Within G0W0 with the Bethe-Salpeter equation (from r2SCAN), monoclinic GaNbSi22O48 in C2, #5 is found to have a calculated optical gap by G0W0 and the Bethe-Salpeter equation of 6.01 eV and a calculated binding energy of the exciton that the optical gap counts of 1.02 eV.
monoclinic cesium aluminum selenide (CsAlSe2) in C2/c, #15 was studied in G0W0 with the Bethe-Salpeter equation (from r2SCAN), where its calculated optical gap by G0W0 and the Bethe-Salpeter equation equals 4.38 eV, its energy of the lowest direct exciton by G0W0 and the Bethe-Salpeter equation equals 4.39 eV and its calculated binding energy of the exciton that the optical gap counts equals 0.37 eV.
Na5NdO4 in Immm was studied in G0W0 with the Bethe-Salpeter equation (from r2SCAN) (remark: 4f levels left out), where its calculated optical gap by G0W0 and the Bethe-Salpeter equation equals 3.75 eV, its energy of the lowest direct exciton by G0W0 and the Bethe-Salpeter equation equals 3.78 eV and its calculated binding energy of the exciton that the optical gap counts equals 0.52 eV.
Within G0W0 with the Bethe-Salpeter equation (from r2SCAN), brannerite-type MgV2O6 in C2/m is found to have a calculated optical gap by G0W0 and the Bethe-Salpeter equation of 3.49 eV, an energy of the lowest direct exciton by G0W0 and the Bethe-Salpeter equation of 3.51 eV and a calculated binding energy of the exciton that the optical gap counts of 1.04 eV.
tetragonal rubidium gallium fluoride (RbGa3F8) in P4/nmm, #129 was studied in G0W0 with the Bethe-Salpeter equation (from r2SCAN), where its calculated optical gap by G0W0 and the Bethe-Salpeter equation equals 5.81 eV, its energy of the lowest direct exciton by G0W0 and the Bethe-Salpeter equation equals 5.88 eV and its calculated binding energy of the exciton that the optical gap counts equals 0.96 eV.
Within G0W0 with the Bethe-Salpeter equation (from r2SCAN), tetragonal silver thorium vanadium oxide (AgTh2V3O12) in I41/amd, #141 is found to have a calculated optical gap by G0W0 and the Bethe-Salpeter equation of 2.84 eV and a calculated binding energy of the exciton that the optical gap counts of 0.48 eV.
tetragonal AlSbO4 in I41md, #109 was studied in G0W0 with the Bethe-Salpeter equation (from r2SCAN), where its calculated optical gap by G0W0 and the Bethe-Salpeter equation equals 4.11 eV, its energy of the lowest direct exciton by G0W0 and the Bethe-Salpeter equation equals 4.11 eV and its calculated binding energy of the exciton that the optical gap counts equals 0.31 eV.
Within G0W0 with the Bethe-Salpeter equation (from r2SCAN), Ca4Ta2O9 in P-3c1 is found to have a calculated optical gap by G0W0 and the Bethe-Salpeter equation of 5.70 eV, an energy of the lowest direct exciton by G0W0 and the Bethe-Salpeter equation of 5.70 eV and a calculated binding energy of the exciton that the optical gap counts of 1.34 eV.
Within G0W0 with the Bethe-Salpeter equation (from r2SCAN), rock-salt CaS (remark: estimated for the indirect exciton, with the direct one at 5.03 eV) is found to have a calculated optical gap by G0W0 and the Bethe-Salpeter equation of 4.13 eV. In the lab, it shows a band gap of 4.43 eV.
Within G0W0 with the Bethe-Salpeter equation (from r2SCAN), tetragonal BaLaHOF2 in P4/nmm, #129 (remark: estimated for the indirect exciton, with the direct one at 4.32 eV) is found to have a calculated optical gap by G0W0 and the Bethe-Salpeter equation of 3.78 eV.
rhombohedral tin oxide (Sn2O3) in R-3, #148 was studied in G0W0 with the Bethe-Salpeter equation (from r2SCAN) (remark: estimated for the indirect exciton, with the direct one at 3.95 eV), where its calculated optical gap by G0W0 and the Bethe-Salpeter equation equals 3.69 eV.
Within G0W0 with the Bethe-Salpeter equation (from r2SCAN), Ca3Cd2O5 in C2/m (remark: estimated for the indirect exciton, with the direct one at 4.13 eV) is found to have a calculated optical gap by G0W0 and the Bethe-Salpeter equation of 3.83 eV.